When ThAl2 (P6/mmm) is measured, the volume is 23.13 Å³/atom (diffraction). According to r2SCAN+rVV10, AlB2-type ThAl₂ has an average volume per atom of 23.3 Å³ per atom.
At the PBEsol level, HgSc2S4 in I-4 (at 2 GPa) shows an average volume per atom of 23.8 Å³ per atom.
When Ni (Fm-3m) is measured, the volume is 10.94 Å³/atom (293 K, diffraction). At the r²SCAN level, fcc Ni shows an average volume per atom of 10.5 Å³ per atom.
At the PBEsol level, TiNb₂N₃ in P3̄m1, trigonal shows an average volume per atom of 10.1 Å³ per atom.
At the PBEsol level, MgZn₂O₃ in Cmc2₁, orthorhombic (ordering with Cmc21 symmetry, 33% of pairs unlike) shows an average volume per atom of 11.9 Å³ per atom.
At the PBE+U level, CaCr₂F₁₀ in C2, monoclinic shows an average volume per atom of 15.6 Å³ per atom.
According to PBEsol, RuCo₂NiSi₈ in Cm, monoclinic (under 12 GPa) has an average volume per atom of 12.5 Å³ per atom.
In experiments on LaAlO3 (Pm-3m), the volume is 11.08 Å³/atom (diffraction). At the SevenNet-0 (machine-learned potential) level, LaAlO₃ in R3̄, rhombohedral shows an average volume per atom of 12.7 Å³ per atom.
According to LDA, TiSiC₂ in R3m, rhombohedral has an average volume per atom of 11.5 Å³ per atom.
According to PBEsol, ZnCdGa₄O₈ in F4̄3m, cubic (biaxially strained by -1.5% in the (001) plane) has an average volume per atom of 10.9 Å³ per atom.
When GaS (P63/mmc) is measured, the volume is 21.57 Å³/atom (diffraction). According to PBE+D3(BJ), GaS in P6̄m2, hexagonal has an average volume per atom of 21.4 Å³ per atom.
According to PET-OMat-S (machine-learned potential), CuMnSb in I4̄m2, tetragonal (+2% axial strain in the [001] direction) has an average volume per atom of 19.0 Å³ per atom.